| Formula | Symmetry | Case | Theory | Remark | Result | expt. |
|---|---|---|---|---|---|---|
| Sc2MnRh3 | No. 164 | - | PET-OMat-S (machine-learned potential) | - | bulk modulus B 135 GPa | - |
| FeIrCuZn | No. 216 | - | r2SCAN | doubtful: the average over energy may be far from the value at the Fermi level itself, and can even change the other way | DOS within ~0.2 eV of EF 0.603 states/eV per atom | - |
| ordered Ta1.5Nb0.5O3 | No. 2 | +2.4% [100] uniaxial strain, lateral dimensions fixed | r2SCAN | - | directional harmonic mean hole mass ⟨1/mh*⟩⁻¹ 1.281 m_e; ΔE vs. the undeformed cell 6.636 meV/atom; uniaxial tensile stress (negative in compression) 6.648 GPa | - |
| ZrPtSi | No. 62 | +2% axial strain in the [001] direction | r2SCAN+SOC | - | V/N 16.5 A^3/atom | unstrained ZrPtSi (Pnma): volume 16.17 Å³/atom (295 K, diffraction) |
| tetragonal tin monoxide | - | +2.4% axial strain in the [110] direction | r2SCAN+D3(BJ) | - | V/N 17.5 A^3/atom | unstrained SnO (P4/nmm): volume 17.46 Å³/atom (diffraction) |
| Ga2AlPTe3 | No. 8 | - | r2SCAN | - | formation enthalpy -0.44 eV atom⁻¹ | - |
| Mg3Zn5S6Te2 | No. 156 | - | PBEsol | - | elastic-constant Debye temperature TD 287.2 K | - |
| Na3FeO4 (sodium ferrate(V)) | No. 139 | - | HSE06 | not the ground state | calculated Eg 0.72 eV | - |
| tetragonal silver indium selenide | - | +2.4% axial strain in the [001] direction | r2SCAN | - | V/N 28.2 A^3/atom | unstrained AgInSe2 (I-42d): volume 27.27 Å³/atom (diffraction) |
| RuNiPtTi | No. 216 | - | WC | - | net magnetization 0.15 μ_B/atom | - |
| C3H3N3S3 | No. 2 | under 1 GPa | HSE06+D3(BJ) | without LO-TO splitting | ω_max(Γ) 3386 cm^-1 | - |
| Mn2Pd5Si | No. 55 | - | PBEsol | not the ground state | DOS within ~0.4 eV of EF 0.426 states/eV per atom; spin polarization near EF -11.98 %; largest local magnetic moment (spin contribution) 3.967 μB | - |